Calculated properties

In the lab, unstrained B (R-3m) shows a volume of 7.32 Å³/atom (diffraction). When alpha-B (space group R-3m) (biaxial ε∥ = +1.2%, (0001) plane) is calculated with r2SCAN meta-GGA, the volume is 7.4 Å³/atom.